DFT results

PET-OMat-S (machine-learned potential) run on monoclinic ordered Hf0.75Ti0.25N [P21/m], -2.4% isotropic strain within the (100) plane finished: cell volume per atom = 10.9 Å³/atom
optB88-vdW run on monoclinic HfPtSe2Te2 [Pm] finished: enthalpy of formation = -0.68 eV per atom
MACE-MPA-0 (machine-learned potential) run on tetragonal ZrTiCN [P4/mmm] (remark: without LO-TO splitting) finished: maximum zone-center phonon frequency (no LO-TO splitting) = 509 1/cm
SCAN run on trigonal PbGe [P-3m1] finished: cell volume per atom = 31.7 Å³/atom
PBE run on orthorhombic W2ReS6O3 [Cmmm] finished: cell volume per atom = 22.6 Å³/atom
SevenNet-0 (machine-learned potential) run on monoclinic Mg5CuO6 [C2/m] finished: min. optical phonon freq. at Γ (imag. as negative) = 148.9 1/cm
LDA run on monoclinic ordered MgS0.25Se0.25Te0.5 [Pm], under an applied pressure of 1.5 GPa finished: conduction-band effective mass = 0.20 m0
SevenNet-0 (machine-learned potential) run on trigonal MnFePd [P3m1] finished: min. optical phonon freq. at Γ (imag. as negative) = 84.94 1/cm
PBE+D3 run on cubic Sr3Cd [Fm-3m] finished: cell volume per atom = 40.3 Å³/atom
PBEsol run on cubic FeIrMn2 [Fm-3m] finished: magnetic moment per atom = 1.76 μ_B/atom
PET-OMAD-S (machine-learned potential) run on cubic CaNbO3 finished: isotropic aggregate V_P = 7.589 km s⁻¹, S-wave velocity of the polycrystalline material = 3.619 km s⁻¹, θ_D from the mean sound velocity = 520.2 K
PBEsol run on Hf3Al3C5 [P63/mmc], -0.5% biaxial strain in the (0001) plane finished: a = 3.291 Å, c lattice constant = 27.33 Å, crystallographic density D_x = 8.765 g/cm^3, average distance from each atom to its closest neighbor = 2.116 Å, minimum first-shell distance around C = 1.900 Å, longest C bond length in the first coordination shell = 2.329 Å
PBEsol run on 39R-SiC, +2.25% strain along the [0001] axis, no transverse cell relaxation finished: average distance from each atom to its closest neighbor = 1.894 Å, minimum first-shell distance around Si = 1.894 Å, longest Si bond length in the first coordination shell = 1.927 Å
PBE run on hexagonal Sr2Hg2CTe [P-6], cell parameters taken from Ca2Hg2CTe finished: DOS near E_F (about ±0.4 eV) = 0.300 states/eV per atom
PBE+D3(BJ) run on hexagonal PbHgSeTe [P63mc], +2.4% isotropic strain within the (0001) plane finished: cell volume per atom = 36.1 Å³/atom
PET-MAD-S 1.6 (machine-learned potential) run on monoclinic Si2CGe [Pm], -2.25% isotropic strain within the (001) plane finished: E_strained − E_unstrained = 14.13 meV/atom, average in-plane normal stress (+ tensile, − compressive) = -6.934 GPa
LDA run on orthorhombic Pd3Zn3Al2 [Pmm2], under an applied pressure of 9 GPa finished: theoretical bandgap energy = 0.00 eV
PBE run on monoclinic InGa3Al2As6 [Cm] finished: cell volume per atom = 24.6 Å³/atom
optB88-vdW run on hexagonal ScZn2Se3F [P-6m2] finished: theoretical minimum vertical band gap = 1.237 eV
LDA run on orthorhombic ordered HgS0.5Se0.5 [Amm2] (remark: doubtful: it includes the strain energy of another functional's geometry) finished: enthalpy of formation = -0.04 eV per atom
PBEsol run on monoclinic ordered In0.25Al0.75N [Cm], uniaxial strain ε = +3% along [010] finished: conduction-band effective mass = 0.23 m0
HSE06@PBE run on orthorhombic MgZn2O3 [Imm2], +3% biaxial (001) strain at constant perpendicular cell length finished: theoretical bandgap energy = 2.96 eV [experiment: MgZn2O3 (alloy, P63mc): band gap = 3.99 eV (film, optical transmission)]
LDA run on cubic K2RbBiCl6 [Fm-3m], under an applied pressure of 1.5 GPa finished: direction-averaged hole mass m_h (harmonic mean) = 0.790 m0
rVV10 run on trigonal Ge2As2Te5 [P3m1] finished: DOS near E_F (about ±0.4 eV) = 0.303 states/eV per atom, ΔE relative to the P-3m1 ordered structure (29% unlike pairs) = 6.700 meV/atom
SevenNet-l3i5 (machine-learned potential) run on trigonal LaScO3 [P3m1] (remark: without LO-TO splitting) finished: maximum zone-center phonon frequency (no LO-TO splitting) = 559 1/cm
r²SCAN run on SnGe2O6 [C2], -1.2% biaxial strain in the (001) plane (remark: doubtful) finished: direction-averaged hole mass m_h (harmonic mean) = 5.197 m0
PBEsol run on orthorhombic ZrTi2TaSi4 [Pmmm], under an applied pressure of 16 GPa finished: cell volume per atom = 14.0 Å³/atom
r²SCAN run on rhombohedral double perovskite Ba2BiTaO6 (remark: doubtful) finished: direction-averaged hole mass m_h (harmonic mean) = 0.407 m0
MACE-MPA-0 (machine-learned potential) run on Pt3Cd3Sn2 [Pm] (remark: doubtful: it relaxed to a cell whose proportions differ from the given one's by over 8%) finished: enthalpy of formation = -0.30 eV per atom
PBEsol run on tetragonal Fe5Co6Pt2Ni [P4mm], +3% strain along the [110] axis, no transverse cell relaxation finished: magnetic moment per atom = 1.81 μ_B/atom
PBE run on rhombohedral Fe3TeO6 [R3], +1.5% strain along the [0001] axis, no transverse cell relaxation finished: average distance from each atom to its closest neighbor = 2.015 Å, minimum first-shell distance around Fe = 1.962 Å, longest Fe bond length in the first coordination shell = 2.162 Å
PBE+U run on rhombohedral Mg3Mn3B4O12 [R3] finished: largest local magnetic moment (spin contribution) = 4.620 μB